DFT results

Q: What does AM05 give for LuScAsTe (space group #160)?
A: The volume is 23 Å³/atom.

Task: estimate the HISS result for HfZrNb2Ge2 (space group I4mm).
Answer: volume 18 Å³/atom

Q: What does optB88-vdW give for CrB-type WB (+2.4% strain applied along the [010] axis)?
A: The volume is 11 Å³/atom.
Experiment gives unstrained WB (I41/amd) a volume of 10.27 Å³/atom (diffraction).

Q: What does rigid-ion Morse (force field) give for ordered Ba<sub>0.25</sub>Sr<sub>0.75</sub>O (space group #221)?
A: The volume is 18 Å³/atom.

Q: What does DFT-LDA give for the Ti-Cr compound TiCr<sub>3</sub> (space group #71)?
A: The volume is 12 Å³/atom.

Q: What does HISS give for Cu<sub>2</sub>ZnSnSeTe<sub>3</sub> (space group #8)?
A: The volume is 27 Å³/atom.

Task: estimate the HSE06 hybrid DFT result for ZnSnAs<sub>2</sub> (zinc tin arsenide) (space group #160).
Answer: volume 26 Å³/atom
As measured, ZnSnAs2 (I-42d) has a volume of 25.04 Å³/atom (diffraction).

Task: estimate the rVV10 result for Te<sub>4</sub>AsP<sub>3</sub>Se<sub>2</sub> (space group #8).
Answer: volume 27 Å³/atom

Task: estimate the PET-MAD-S 1.6+D3(BJ) (machine-learned potential) result for Ba<sub>2</sub>ZnAs<sub>2</sub> (barium zinc arsenide) (space group #72).
Answer: volume 30 Å³/atom
As measured, Ba2ZnAs2 (Ibam) has a volume of 30.14 Å³/atom (200 K, diffraction).

Task: estimate the MS1 result for Au<sub>4</sub>In<sub>2</sub>Sn<sub>3</sub>BiSb<sub>2</sub> (space group #121).
Answer: volume 25 Å³/atom

Task: estimate the GGA-PBEsol result for Cd4SnS5 (space group I4/mmm) (at 1 GPa).
Answer: volume 20 Å³/atom

Q: What does r2SCAN meta-GGA give for Ta3Pd2Zn (space group P4mm)?
A: The volume is 16 Å³/atom.

Q: What does HISS give for chalcopyrite CdSnAs<sub>2</sub> (-1% equibiaxial strain in (100))?
A: The volume is 28 Å³/atom.

Q: What does r2SCAN+D3(BJ)-ATM give for Zn<sub>2</sub>GeSiN<sub>4</sub> (space group #82)?
A: The volume is 11 Å³/atom.

Task: estimate the GGA-PBEsol result for Ga<sub>2</sub>SiTe (space group #122) (-2% strain applied along the [001] axis).
Answer: volume 25 Å³/atom

Task: estimate the r2SCAN meta-GGA result for the Y-Ru-Zn compound Y<sub>4</sub>RuZn<sub>3</sub> (space group #123).
Answer: volume 22 Å³/atom

Task: estimate the SevenNet-l3i5 (machine-learned potential) result for Sr<sub>3</sub>OTe<sub>2</sub> (space group #164).
Answer: volume 31 Å³/atom

Task: estimate the r2SCANh result for RbTl2NbSe4 (space group I-42m).
Answer: volume 33 Å³/atom

Task: estimate the rev-vdW-DF2 result for the Zr-Nb compound ZrNb (space group #129).
Answer: volume 20 Å³/atom

Q: What does HSE06 hybrid DFT give for Ba<sub>2</sub>Cd<sub>2</sub>Au<sub>4</sub>ZnAg (space group #21)?
A: The volume is 25 Å³/atom.

Q: What does PET-OMat-S (machine-learned potential) give for AgHg<sub>2</sub>InSeS<sub>3</sub> (space group #8)?
A: The volume is 27 Å³/atom.

Task: estimate the HSE06+D3(BJ) result for GeBiSe<sub>3</sub> (space group #148).
Answer: volume 26 Å³/atom

Q: What does HSE06 hybrid DFT give for the Cr-Pt-Ni compound CrPt<sub>2</sub>Ni (space group #123)?
A: The volume is 14 Å³/atom.

Q: What does EAM (force field) give for Ag2PdPt5 (space group Amm2)?
A: The volume is 15 Å³/atom.

Q: What does GAM give for Hf<sub>2</sub>Au<sub>2</sub>CuZnAl<sub>2</sub> (space group #115)?
A: The volume is 17 Å³/atom.

Q: What does GGA-PBEsol give for LiZnSO<sub>4</sub>F (space group #15)?
A: The volume is 11 Å³/atom.

Q: What does DFT-LDA give for Ag<sub>2</sub>HfSe<sub>3</sub> (silver hafnium selenide) (space group #44)?
A: The volume is 25 Å³/atom.

Q: What does r2SCAN meta-GGA give for Cd<sub>4</sub>HgSeTe<sub>4</sub> (space group #119)?
A: The volume is 34 Å³/atom.

Q: What does GGA-PBEsol give for TaZrMo<sub>2</sub>P<sub>4</sub> (tantalum zirconium molybdenum phosphide) (space group #25)?
A: The volume is 15 Å³/atom.

Q: What does r2SCAN-L give for PTe (space group I4/mmm)?
A: The volume is 26 Å³/atom.

Task: estimate the r2SCAN meta-GGA result for the Hf-Pt-In compound HfPt<sub>2</sub>In (space group #123).
Answer: volume 18 Å³/atom

Q: What does GGA-PBEsol give for LaAuS<sub>2</sub> (lanthanum gold sulfide) (space group #11) (+2.4% strain applied along the [100] axis)?
A: The volume is 31 Å³/atom.